{"compound": "lanthanum vanadium oxide (LaVO₃)", "space_group": "Imma, orthorhombic", "method": "SevenNet-l3i5 (machine-learned potential)", "volume [Å³/atom]": 13, "lab value": "LaVO3 (Pnma): volume = 12.11 Å³/atom (diffraction)"}
{"compound": "Na₂CdF₂Cl₂", "space_group": "P4/mmm, tetragonal", "method": "PET-MAD-S 1.6+D3(BJ) (machine-learned potential)", "volume [Å³/atom]": 23}
{"compound": "ZnAl", "space_group": "Cmmm", "method": "optB86b-vdW", "volume [Å³/atom]": 16}
{"compound": "scandium titanium nitride (Sc₃TiN₄)", "space_group": "Pm3̄m, cubic", "method": "PBE", "volume [Å³/atom]": 11}
{"compound": "RuNiBi₂ intermetallic", "space_group": "P3̄m1, trigonal", "system": "(0001) in-plane biaxial strain of -0.8%", "method": "MACE-MPA-0 (machine-learned potential)", "volume [Å³/atom]": 20}
{"compound": "lead sulfide (PbS₂)", "space_group": "I4/mcm, tetragonal", "method": "r²SCAN", "volume [Å³/atom]": 24}
{"compound": "lithium niobium oxide (Li₇NbO₆)", "space_group": "R3, rhombohedral", "system": "(0001) in-plane biaxial strain of -2%", "method": "PET-OMat-S (machine-learned potential)", "volume [Å³/atom]": 9}
{"compound": "AlGa3N4", "space_group": "P3m1", "method": "PBEsol", "volume [Å³/atom]": 11}
{"compound": "HfSiO₄", "space_group": "Cmmm, orthorhombic", "method": "LDA", "volume [Å³/atom]": 10, "lab value": "HfSiO4 (I41/amd): volume = 10.73 Å³/atom (diffraction)"}
{"compound": "AlBN2", "space_group": "C2/m", "method": "rev-vdW-DF2", "volume [Å³/atom]": 11}
{"compound": "hafnium cobalt palladium germanide (Hf₃CoPd₂Ge₃)", "space_group": "Amm2, orthorhombic", "method": "SevenNet-0 (machine-learned potential)", "volume [Å³/atom]": 17}
{"compound": "Si₄Sb₃Br₃", "space_group": "P2₁/m, monoclinic", "method": "rev-vdW-DF2", "volume [Å³/atom]": 30}